Calculated properties

Calculations on rhombohedral zirconium titanium nitride ZrTiN2 (space group R-3m, no. 166) with PBE yield a mean atomic volume of 11 Å^3/atom. Calculations on monoclinic Ga4PAsSb2 (space group Cm, no. 8) with PBEsol yield a mean atomic volume of 25 Å^3/atom. With PBE, we obtain for tetragonal platinum palladium silicide PtPdSi (space group I-4m2, no. 119) a mean atomic volume of 16 Å^3/atom. With PBE, we obtain for tetragonal silver indium telluride AgInTe2 (space group P-4m2, no. 115) a mean atomic volume of 35 Å^3/atom. As measured, AgInTe2 (I-42d) has a volume of 33.02 Å³/atom (diffraction). With PBE, we obtain for orthorhombic hafnium zirconium titanium oxide HfZrTi2O8 (space group C222, no. 21) a mean atomic volume of 13 Å^3/atom. Calculations on orthorhombic tungsten cobalt boride W2CoB2 (space group Immm, no. 71) with MACE-MPA-0 (machine-learned potential) yield a mean atomic volume of 10 Å^3/atom. As measured, it has a volume of 10.26 Å³/atom (diffraction). With r2SCAN+D4, we obtain for rock salt AlAs a mean atomic volume of 18 Å^3/atom. When AlAs (F-43m) is measured, the volume is 22.67 Å³/atom (diffraction). Calculations on trigonal CsScMoWO8 (space group P3m1, no. 156) with PBE yield a mean atomic volume of 21 Å^3/atom.